At the DFT (r2SCAN) level, K2GeH6 (#225) (remark: without LO-TO splitting) shows a highest Γ-point phonon frequency of 1705 1/cm.

At the HISS level, rocksalt InAs (under uniaxial strain of -3% in the [110] direction) (remark: without LO-TO splitting) shows a highest Γ-point phonon frequency of 120 1/cm. In experiments on unstrained InAs (zinc blende, F-43m), the highest zone-centre phonon is 218.7 cm⁻¹ (300 K, micro-Raman backscattering).

According to DFT (r2SCAN), Ni2PtCo (#123) (remark: without LO-TO splitting) has a highest Γ-point phonon frequency of 256 1/cm.

According to MACE-MPA-0 (machine-learned potential), Mg4BeSe2Te3 (Imm2) (remark: without LO-TO splitting) has a highest Γ-point phonon frequency of 468 1/cm.

At the r2SCAN+D4 level, PoAlGaTe4 (#82) (remark: without LO-TO splitting) shows a highest Γ-point phonon frequency of 328 1/cm.

According to DFT (r2SCAN), In2Ga2PAs3 (#156) (under uniaxial strain of +2.4% in the [0001] direction) (remark: without LO-TO splitting) has a highest Γ-point phonon frequency of 318 1/cm.

According to SevenNet-0 (machine-learned potential), CaSWO6 (P3) (remark: without LO-TO splitting) has a highest Γ-point phonon frequency of 929 1/cm.

At the hybrid DFT (HSE06) level, GeSn4C (#8) (remark: without LO-TO splitting) shows a highest Γ-point phonon frequency of 615 1/cm.

At the PET-OMAD-S (machine-learned potential) level, CaMgTe2 (R-3m) (remark: without LO-TO splitting) shows a highest Γ-point phonon frequency of 250 1/cm.

According to MACE-MPA-0 (machine-learned potential), VRuPtAu (#47) (remark: without LO-TO splitting) has a highest Γ-point phonon frequency of 205 1/cm.

At the DFT-PBEsol level, CuPt-ordered Ga0.5Al0.5As (#160) (1 GPa) (remark: without LO-TO splitting) shows a highest Γ-point phonon frequency of 364 1/cm.

According to DFT (r2SCAN), Cu4Zn2Si2Se5S3 (#1) ([001]–[100] shear strain: +4.5%) (remark: without LO-TO splitting) has a highest Γ-point phonon frequency of 478 1/cm.

According to WC, Cu2Si (#225) (remark: without LO-TO splitting) has a highest Γ-point phonon frequency of 341 1/cm.

According to DFT (r2SCAN), InAl5N6 (P3m1) (remark: without LO-TO splitting) has a highest Γ-point phonon frequency of 868 1/cm.

According to DFT-PBEsol, B3Al2As4Sb (#160) (remark: without LO-TO splitting) has a highest Γ-point phonon frequency of 651 1/cm.

At the DFT (r2SCAN) level, spinel MgV2O4 (Fd-3m) (-1.6% uniaxial strain along [001]) (remark: not the ground state; doubtful: the result may have an error that comes from the set-up or the analysis; without LO-TO splitting) shows a highest Γ-point phonon frequency of 703 1/cm.

At the PET-MAD-S 1.6 (machine-learned potential) level, CsHgInCl6 (#149) (remark: without LO-TO splitting) shows a highest Γ-point phonon frequency of 273 1/cm.

At the PET-OMat-S (machine-learned potential) level, ZrTiC2 (P-3m1) (remark: without LO-TO splitting) shows a highest Γ-point phonon frequency of 612 1/cm.

At the hybrid DFT (HSE06) level, SrCa2SSe2 (#71) (-3.6% (001) biaxial strain) (remark: without LO-TO splitting) shows a highest Γ-point phonon frequency of 268 1/cm.

At the PET-OMat-S (machine-learned potential) level, MgAl4As4Se (#160) (remark: without LO-TO splitting) shows a highest Γ-point phonon frequency of 379 1/cm.

At the rVV10 level, AlSCl (#156) (under uniaxial strain of +0.5% in the [1-100] direction) (remark: without LO-TO splitting) shows a highest Γ-point phonon frequency of 553 1/cm.

According to PET-OMAD-S (machine-learned potential), MgHfO3 (#155) (remark: without LO-TO splitting) has a highest Γ-point phonon frequency of 744 1/cm.

According to DFT-PBEsol, CdZnOS (#129) (remark: without LO-TO splitting) has a highest Γ-point phonon frequency of 573 1/cm.

At the DFT (r2SCAN) level, FrKTiCl6 (#216) (remark: without LO-TO splitting) shows a highest Γ-point phonon frequency of 325 1/cm.

According to DFT-PBEsol, Cu2InSnSb2 (#160) (remark: without LO-TO splitting) has a highest Γ-point phonon frequency of 163 1/cm.

According to DFT (r2SCAN), ordered Cs0.4Li0.6At (#12) (+1.2% (100) biaxial strain) (remark: without LO-TO splitting) has a highest Γ-point phonon frequency of 282 1/cm.

At the PET-OMAD-S (machine-learned potential) level, ordered Mg0.4Cd0.6S (#119) (remark: without LO-TO splitting) shows a highest Γ-point phonon frequency of 381 1/cm.

According to rev-vdW-DF2, Hf3Te2 (#139) (remark: without LO-TO splitting) has a highest Γ-point phonon frequency of 160 1/cm.

At the DFT (r2SCAN) level, BiSeO (#139) (under uniaxial strain of -1% in the [001] direction) (remark: without LO-TO splitting) shows a highest Γ-point phonon frequency of 400 1/cm.

According to hybrid DFT (HSE06), Ba2LaO3F (P4/nmm) (remark: without LO-TO splitting) has a highest Γ-point phonon frequency of 567 1/cm.

At the hybrid DFT (HSE06) level, CrB-type YSi (remark: without LO-TO splitting) shows a highest Γ-point phonon frequency of 347 1/cm.

At the hybrid DFT (HSE06) level, TiTa3C2P2 (#156) (remark: without LO-TO splitting) shows a highest Γ-point phonon frequency of 663 1/cm.